{"compound": "V3Te", "space_group": "#223", "method": "LDA", "density of states within about 0.2 eV of the Fermi level [states/eV per atom]": 0.644, "shear modulus (Hill average) [GPa]": 113.3, "Young's modulus (Hill average) [GPa]": 287.4, "elastic constant C11 [GPa]": 378.6, "elastic constant C12 [GPa]": 120.9, "elastic constant C44 [GPa]": 104.0}
{"compound": "NiTa3", "space_group": "#123", "method": "HSE06", "remark": "doubtful", "density of states within about 0.2 eV of the Fermi level [states/eV per atom]": 0.754, "mean Fermi velocity [10⁵ m/s]": 3.484}
{"compound": "fluorite-type PtSn2", "space_group": "Fm-3m", "system": "+1.2% biaxial strain in the (110) plane", "method": "WC", "density of states within about 0.2 eV of the Fermi level [states/eV per atom]": 0.366, "mean Fermi velocity [10⁵ m/s]": 8.628}
{"compound": "hcp Co", "space_group": "#194", "system": "+1.5% shear strain between [1-100] and [0001]", "method": "PBEsol+SOC", "density of states within about 0.2 eV of the Fermi level [states/eV per atom]": 0.867, "largest spin moment on one atom [μB]": 1.582, "largest orbital moment on one atom, in size [μB]": 0.067, "observed": "unstrained Co (P63/mmc): ordered moment = 1.71 μB (powder, for Co)"}